Computed values

| Compound | Space group | System | Theory | Result | lab value |
|---|---|---|---|---|---|
| Rb2GeF6 | P63mc | - | HSE06 | theoretical minimum direct band gap 8.73 eV | - |
| Sn3Se2Br2 | C2/m | - | r²SCAN+rVV10 | net spin moment 0.0 μB/atom | - |
| K2HfAs6O12 | #14 | temperature: 300 | Boltzmann equation in PET-MAD, on a structure that the potential relaxed and DFT didn't | wave-like tunneling fraction of κL at 300 K from the Boltzmann transport equation with a machine learning potential 48 %; four-phonon scattering fraction for heat-carrying phonons at 300 K (BTE, MLIP) 13 %; MFP below which phonons contribute 50% of κ_lat at 300 K (ML potential, BTE) 6.6 nm | - |
| BeICl | #137 | temperature: 300, bands: hse06, carriers: holes, doping: 19 | strained cells' levels (r²SCAN, without spin-orbit coupling) | hole deformation potential Ξh 2.6 eV | - |
| Pd3S | Cmcm | - | r²SCAN+rVV10 | E_form -0.3 eV atom⁻¹ | - |
| Y4PdAg3 | Im-3m | - | r2SCAN | mass density 7.03 g/cc; decomposition energy (negative if stable) 20 meV per atom; E_coh 4.10 eV atom⁻¹; DOS at EF 0.59 per eV per atom | - |
| UTc2Si | #225 | - | r2SCAN | net spin moment 0.0 μB/atom | - |
| LuHI | #166 | - | r²SCAN+rVV10 | E_form -1.1 eV atom⁻¹ | - |
| HgIn4P4S | #160 | - | r²SCAN+rVV10 | mass density 5.31 g/cc; decomposition energy (negative if stable) 26 meV per atom; E_coh 3.20 eV atom⁻¹ | - |
| thallium(I) orthovanadate | #217 | - | r²SCAN+rVV10 | E_form -1.6 eV atom⁻¹ | - |
| molybdenum sulfide selenide | #187 | - | r²SCAN with spin-orbit coupling | r2SCAN+SOC band gap 0.73 eV | MoSeS (P3m1): optical gap 1.68 eV (film, 1 layer, photoluminescence) |
| PdTl | #194 | - | r2SCAN | solar-weighted absorptance of a planar surface 28 %; plasmonic quality factor −ε1/ε2 at 633 nm 1.04; optical reflectance for 633 nm light 69 %; visible light transmittance of a film 10 nm thick 36 % | - |
| CuZn2AlS4 | #121 | - | r2SCAN | E_form -1.0 eV atom⁻¹ | - |
| MgZnP | #164 | - | HSE06 | theoretical energy band gap 0.4 eV | - |
| Zr2(CN2)N2 | #164 | - | r²SCAN+rVV10 | mass density 4.76 g/cc; decomposition energy (negative if stable) -70 meV per atom; E_coh 6.88 eV atom⁻¹ | - |
| Y6NiI10 | P-1 | - | r²SCAN+rVV10 | mass density 5.02 g/cc; decomposition energy (negative if stable) -8 meV per atom; E_coh 4.08 eV atom⁻¹ | - |